Crystal & Symmetry & Case & Functional & Result & measured \\
\hline
PtSi (platinum silicide) & Pm-3m, cubic & - & DFT-PBEsol & E$_{form}$ -0.29 eV/atom & PtSi (Pnma): formation enthalpy = -120 kJ/mol (298.15 K) \\
AuCuIn$_{8}$ & C222, orthorhombic & - & PET-OMat-S (machine-learned potential) & volume per atom 25.1 Å³ per atom & - \\
YSc$_{2}$In$_{2}$N$_{5}$ & R-3m, rhombohedral & - & MACE-MPA-0 (machine-learned potential) & volume per atom 12.7 Å³ per atom & - \\
Ta$_{3}$Co$_{8}$Al & C2/m, monoclinic & at 4.5 GPa & SCAN & N(E) within ~0.4 eV of E$_{F}$ 0.535 states/eV per atom & - \\
Al$_{4}$SbAs$_{2}$P & P-42m, tetragonal & - & DFT-PBEsol & E$_{form}$ -0.35 eV/atom & - \\
YPbPS & P4/mmm, tetragonal & - & DFT-PBE & a 4.108 Å; lattice parameter c 5.840 Å; ρ$_{calc}$ 6.052 g/cm3; average distance from each atom to its closest neighbor 2.905 Å; shortest Y–neighbor distance in the first coordination shell 2.905 Å; distance from Y to its farthest first-shell neighbor 2.920 Å & - \\
LuGaAl$_{2}$O$_{6}$ & R3, rhombohedral & - & MACE-MPA-0 (machine-learned potential) & volume per atom 10.1 Å³ per atom & - \\
Sc$_{2}$PbHfO$_{6}$ & Pmn2$_{1}$, orthorhombic & - & RPBE & theoretical lowest direct bandgap 3.246 eV & - \\
CuRh2N2Cl2 & R3m & +1.5% biaxial strain in the (11-20) plane & DFT-PBEsol & (11-20) out-of-plane strain -1.380 % & - \\
Co3NiCu3Zn & P-6m2 & at 6 GPa & DFT-r2SCAN & net magnetic moment μ 0.69 Bohr magnetons per atom & - \\
Hf$_{3}$ZrO$_{8}$ & Cmmm, orthorhombic & - & DFT-r2SCAN & a 7.139 Å; lattice constant b 10.10 Å; lattice parameter c 3.570 Å; ρ$_{calc}$ 9.742 g/cm3; average distance from each atom to its closest neighbor 2.180 Å; shortest Zr–neighbor distance in the first coordination shell 2.195 Å & - \\
cubic potassium cadmium fluoride & Pm-3m, cubic & - & DFT-PBEsol & electron effective mass 0.44 m0 & - \\
CuAu-type InGaP$_{2}$ & - & - & DFT (LDA) & volume per atom 22.2 Å³ per atom & - \\
Y$_{2}$ScGaAlN$_{5}$ & Cm, monoclinic & +1.5% uniaxial strain along [100] & DFT-PBEsol & E$_{strain}$ 2.086 meV per atom; axial stress under uniaxial loading (tensile positive) 3.983 GPa & - \\
CrRu3Si4 & R3 & - & DFT-PBEsol & volume per atom 12.6 Å³ per atom & - \\
NbN (niobium nitride) & Fm-3m, cubic & - & DFT-PBE & volume per atom 10.8 Å³ per atom & volume = 10.52 Å³/atom (diffraction) \\